First-principles data

| crystal | space group | case | method | remark | computed band gap [eV] | measured |
|---|---|---|---|---|---|---|
| ZnSe | - | (110) face, thickness t = 4.0 Å | DFT (PBE) | - | 2.4 | bulk ZnSe (cubic, F-43m): band gap = 2.8 eV |
| orthorhombic BaBr$_{2}$ | - | (001) face, thickness t = 14.8 Å | PBE0@PBE | - | 6.3 | - |
| B$_{2}$NP | R3m, #160 | (11$\bar{2}$0) face, thickness t = 7.2 Å | DFT (PBEsol) | doubtful: the gap is so narrow that the bands may be crossed or inverted | 0.1 | - |
| NiGa$_{2}$S$_{4}$ | P$\bar{3}$m1, #164 | - | PBE+D2 | not the ground state; doubtful: the gap is so narrow that the bands may be crossed or inverted | 0.1 | band gap = 1.6 eV (0 K, indirect absorption edge against temperature) |
| CuPt-ordered GaAlAs2 | R3m | - | WC | - | 0.5 | - |
| ordered ZnS$_{0.75}$Te$_{0.25}$ | Amm2, #38 | - | DFT (PBE) | - | 0.6 | - |
| ordered Si$_{0.5}$Ge$_{0.25}$Sn$_{0.25}$ | P3m1, #156 | (11$\bar{2}$0) face, H-terminated 8.1 Å slab | DFT (PBEsol) | - | 1.3 | - |
| MoSeTe | Cm, #8 | two-dimensional (2D) nanosheet, 1 ML | HSE06@PBE | - | 1.9 | - |